Computed values

- Y2Pt2In (space group P4/mbm), +3% biaxial strain in the (001) plane, other dimensions held: HSE12s+SOC (remark: doubtful) density of electronic states g(E) within roughly 0.2 eV on either side of the Fermi level 0.439 states/eV per atom
- VHf$_3$Te$_8$ (space group R$\bar{3}$m): rev-vdW-DF2 cell length a 7.656 angstrom, unit-cell edge length c 20.85 angstrom, crystal density 7.564 g/cm³, ⟨d$_{NN}$⟩ 2.806 angstrom
- RuSrBa$_2$S$_6$ (space group I4/m), at p = 1.5 GPa: DFT (r2SCAN) (remark: doubtful: the average over energy may be far from the value at the Fermi level itself, and can even change the other way) density of electronic states g(E) within roughly 0.2 eV on either side of the Fermi level 0.365 states/eV per atom
- Pt2NiRu3 (space group R3m): PET-OMat-S (machine-learned potential) elastic modulus C$_{11}$ 183.4 GPa, elastic modulus C$_{12}$ 191.0 GPa, elastic modulus C$_{13}$ 146.7 GPa, elastic modulus C$_{33}$ 301.2 GPa, elastic modulus C$_{44}$ 65.32 GPa
- FeLuGe$_2$ (space group Cmcm), (001) biaxial strain, ε$_∥$ = -4.5%, ε$_⊥$ = 0: DFT (r2SCAN) ⟨d$_{NN}$⟩ 2.391 angstrom, minimum distance from Lu to its nearest neighbors 2.943 angstrom, longest center-to-vertex distance in the Lu coordination polyhedron 3.425 angstrom
- ZnBa$_3$Se$_4$ (space group R$\bar{3}$c), +0.8% [0001] uniaxial strain: evGW@r²SCAN onset energy of strong light absorption (abs. coeff. 10/μm) 3.929 eV, power reflection coefficient at 589 nm 15.19 %, refractive index at 589 nm 2.277, Im(ñ) at 589 nm 0.000, refractive index at 193 nm 2.802, Im(ñ) at 193 nm 1.451
- Bi$_2$ZnNi$_9$ (space group P4/mmm): DFT (LDA) formation energy from the elements 0.0 eV/atom
- Ti$_3$Nb$_2$ZrGe$_2$Si (space group Amm2): DFT-PBEsol (remark: doubtful: two programs disagree under PBEsol) Im(ñ) at 589 nm 3.116
- ZnNa$_2$Br$_4$ (space group Cmmm): BEEF-vdW atomic volume 29 Å^3/atom; vs measured: ZnNa2Br4 (Pnma): volume 29.81 Å³/atom (diffraction)
- hexagonal Na$_2$CO$_3$, (0001) plane strained biaxially by -1.5%: PET-OMat-S (machine-learned potential) E$_{strained}$ − E$_{unstrained}$ 2.294 meV/atom, direction-averaged in-plane stress σ$_{ip}$ (positive for tension) -1.960 GPa
- CoCaOS (space group Cmc2$_1$): hybrid DFT (HSE06) theoretical energy gap 3.2 eV
- VSe (space group P6$_3$/mmc), (10$\bar{1}$0) plane strained biaxially by +2.4%: DFT (r2SCAN) (remark: not the ground state) maximum site-projected spin moment 2.729 μ_B, direction-averaged in-plane stress σ$_{ip}$ (positive for tension) 3.330 GPa
- C8H8N2O2 (space group C2/c), at 3 GPa: GW (G₀W₀@PBEsol) theoretical energy gap 4.1 eV
- BiSc$_3$O (space group Pm$\bar{3}$m): MS1 atomic volume 18 Å^3/atom
- γ-Ge$_3$N$_4$ (space group Fd$\bar{3}$m): mBJ onset energy of strong light absorption (abs. coeff. 10/μm) 5.172 eV, power reflection coefficient at 589 nm 16.01 %, refractive index at 589 nm 2.334, Im(ñ) at 589 nm 0.000, refractive index at 193 nm 2.966, Im(ñ) at 193 nm 0.597; vs measured: refractive index 2.4 (Brillouin scattering combined with laser ultrasonics)
- C2H6Hg (space group P21/c), at 1.5 GPa: r²SCAN+D3(BJ) volume change -11.29 %